Computed values

compound & symmetry & system & method & remark & result & experiment \\
\hline
HfZnNa$_{2}$O$_{4}$ & C2/m, monoclinic & shear strain of +1.2% between the [010] and [100] directions & PBE & - & energy relative to the unstrained cell 0.251 meV/atom; shear stress 0.554 GPa & - \\
ordered W$_{0.5}$Mo$_{0.5}$N & Imm2, orthorhombic & +0.5% uniaxial deformation along [010] & PBEsol & - & lattice constant a 2.828 Å; lattice constant b 11.44 Å; lattice constant c 4.900 Å; density 12.90 g/cm³; mean distance to the nearest neighbour 2.166 Å; shortest distance from N to its first shell of neighbours 2.162 Å & - \\
Al$_{4}$NiCo$_{3}$ & R3, rhombohedral & -1% uniaxial deformation along [11$\bar{2}$0] & CHGNet 0.3.0 (machine-learned potential) & - & energy relative to the unstrained cell 0.458 meV/atom; uniaxial stress, positive in tension -1.228 GPa & - \\
WC-type niobium nitride & - & - & PBE & - & density 8.123 g/cm³; mean distance to the nearest neighbour 2.235 Å; lattice constant a 2.960 Å; lattice constant c 2.881 Å; shortest distance from Nb to another atom 2.235 Å & a = 2.95, c = 2.772 Å (WC type, N-deficient, NbN0.80-NbN0.90); NbN (phase not stated): density 8470 kg/m³ \\
CsKBrI & P4mm & -2% biaxial strain in the (100) plane & PBEsol & - & lowest optical phonon at the zone centre (negative if imaginary) 20.79 cm⁻¹; mean electronic relative permittivity 2.770; long-wavelength refractive index (mean over directions) 1.664 & - \\
ordered MoGe$_{0.75}$Sn$_{0.25}$ & R3m, rhombohedral & - & PET-MAD-S 1.6 (machine-learned potential) & without LO-TO splitting & top optical phonon 306 cm-1 & - \\
barium calcium tungstate & I4/m, tetragonal & - & PBEsol & - & lowest optical phonon at the zone centre (negative if imaginary) 40.65 cm⁻¹; mean electronic relative permittivity 4.585; long-wavelength refractive index (mean over directions) 2.141; birefringence (extraordinary less ordinary index) 0.018 & - \\
sodium iron trifluoride & Cmcm, orthorhombic & - & PBE & - & lattice constant a 3.149 Å; lattice constant b 10.44 Å; lattice constant c 7.474 Å; density 3.673 g/cm³; mean distance to the nearest neighbour 2.142 Å; shortest distance from Na to its first shell of neighbours 2.333 Å & a = 3.138, b = 10.209, c = 7.459 Å (on the paper's own axes) \\
ordered GaP$_{0.5}$As$_{0.5}$ & P$\bar{4}$m2, tetragonal & (100) biaxial strain, ε = +1% & r2SCAN & - & static permittivity 12.6 & - \\
Zr2Al3C4 & P63/mmc & - & PBEsol & - & volume 11.9 Å³/atom & - \\
Ag$_{3}$Ru$_{3}$Mo$_{2}$ & Amm2, orthorhombic & shear strain of +3.6% between the [001] and [010] directions & PBE & - & theoretical band gap 0.00 eV & - \\
HgPbSeTe & R3m, rhombohedral & under 0.5 GPa & LDA & - & volume 26.8 Å³/atom & - \\
Te$_{2}$MoO$_{9}$ & Cmmm, orthorhombic & - & CHGNet 0.3.0 (machine-learned potential) & - & bulk modulus 116 GPa & - \\
SnHfSr$_{2}$O$_{6}$ & P4/m, tetragonal & - & PBEsol & - & energy of formation -2.87 eV/atom & - \\
MoVN$_{2}$ & P$\bar{3}$m1, trigonal & (0001) biaxial strain, ε = +3% & WC & - & volume 9.6 Å³/atom & - \\
NiSnN2 & P3m1 & - & PET-OMat-S (machine-learned potential) & without LO-TO splitting & top optical phonon 522 cm-1 & - \\